DFT results

## HfTa3 (space group Cmmm), (010) surface, 9.5 Å film
DFT (PBE) results
remark: doubtful: it includes the strain energy of another functional's geometry
surface energy: 2.0 J/m²

## WSSe (space group P-3m1), sheet, 3 layers
DFT (PBE) results
remark: doubtful
ionization potential: 5.2 eV

## Fe2Ni (space group C2/m)
r2SCAN meta-GGA results
remark: doubtful: it includes the strain energy of another functional's geometry
energy of formation: 0.0 eV per atom

## ScCu3In2O6 (space group C2/m), neutral copper vacancy defect (site 1 of 2), 36-atom cell, from the pure elements
r2SCAN meta-GGA results
remark: doubtful: it includes the strain energy of another functional's geometry
defect formation energy: 1.4 eV

## InSbTe3 (space group R3m), sheet, 3 layers
vdW-DF2 results
remark: doubtful
density of states within about 0.2 eV of the Fermi level: 0.145 states/eV per atom

## (11-20) PbSb2O6-type calcium metaantimonate surface (space group P-31m), 10.6 Å film
PBE+D3(BJ) results
ionization potential: 6.9 eV

## W2Mo2Ge3Si5 (space group Pm), neutral H interstitial, 24-atom cell, from the pure elements
DFT (PBEsol) results
defect formation energy: 1.1 eV

## (11-20) Au2Ag surface (space group P-3m1), 4.3 Å film
DFT (PBEsol) results
remark: doubtful
density of states within about 0.2 eV of the Fermi level: 0.506 states/eV per atom

## (110) ordered Ta0.25Nb0.75 surface (space group Fm-3m), 9.3 Å film
DFT-LDA results
density of states within about 0.2 eV of the Fermi level: 1.292 states/eV per atom

## HfWN2O2 (space group Pc)
DFT (PBEsol) results
shear modulus (Hill average): 118.0 GPa
Young's modulus (Hill average): 303.9 GPa
Poisson's ratio (Hill average): 0.288
longitudinal speed of sound in a polycrystal: 6.025 km/s
transverse speed of sound in a polycrystal: 3.289 km/s

## CoNi3B2 (space group Fmm2)
DFT-LDA results
density of states within about 0.2 eV of the Fermi level: 0.776 states/eV per atom
spin polarisation near the Fermi level: -13.49 %
largest spin moment on one atom: 0.429 μB

## epsilon-hafnium(II) hydride (space group I4/mmm), neutral hydrogen vacancy defect, 24-atom cell, H-rich
DFT (PBEsol) results
defect formation energy: 0.8 eV

## Ba3P (space group P-31m), strontium-on-barium substitution, 1 in 18
DFT (PBEsol) results
substitution energy: 0.0 eV

## beta-trisilicon tetranitride (space group P63/m)
r2SCAN meta-GGA results
theoretical band gap: 5.0 eV
measured: Si3N4 (Fd-3m): band gap = 4.85 eV (powder, soft X-ray emission and absorption)

## InBr (indium monobromide), sheet
HSE06@PBE results
ionization potential: 5.4 eV

## ordered W0.5Mo0.5Te2 (space group P21/m), neutral molybdenum vacancy defect, 24-atom cell, from the pure elements
PBE+D3(BJ) results
defect formation energy: 2.2 eV

## NiAl2 (space group P-3m1), tin-on-aluminum substitution, 1 in 18
DFT (PBEsol) results
lattice constant a: 2.813 Å
lattice constant c: 6.063 Å
mean distance from the doped site to its 3 nearest neighbours: 2.571 Å
change in volume per atom: 2.438 %

## ordered Zn0.5Cd0.5O (space group P4/mmm)
DFT (PBE) results
remark: doubtful
density of states within about 0.4 eV of the Fermi level: 0.042 states/eV per atom

## SbAs (space group R3m)
DFT (PBE) results
theoretical band gap: 0.0 eV
measured: band gap = 0 eV (metallic, no gap)

## PtS2 (platinum(IV) sulfide) (space group P-3m1), sheet, 1 layer
MS2 results
mean electron mass: 0.41 electron masses

## HfTa4C5 (tetratantalum hafnium pentacarbide) (space group Immm), neutral tantalum vacancy defect (site 2 of 2), 30-atom cell, from the pure elements
DFT (PBE) results
defect formation energy: 4.7 eV

## ordered In0.5Al0.5Sb (space group I-42d)
HSE06@PBE results
theoretical smallest direct gap: 1.212 eV

## Ti3TeS2Se3, sheet
DFT-LDA results
mean distance to the nearest neighbour: 2.456 Å
height between the outermost atoms: 3.367 Å
lattice constant a: 5.927 Å
mean distance from S to its 3 nearest neighbours: 2.378 Å
mean distance from Te to its 3 nearest neighbours: 2.722 Å

## TiFe2Ni3O8 (space group C2/m)
DFT (PBEsol) results
remark: doubtful
energy of formation: -1.4 eV per atom